How well do first-principles methods describe Cs2PbNb6Cl18 (R-3)?

### Volume
| source | value | notes |
|---|---|---|
| r2SCAN+rVV10 | 24.99 Å³/atom | calculated |
| lab | 25.16 Å³/atom | 293 K, diffraction |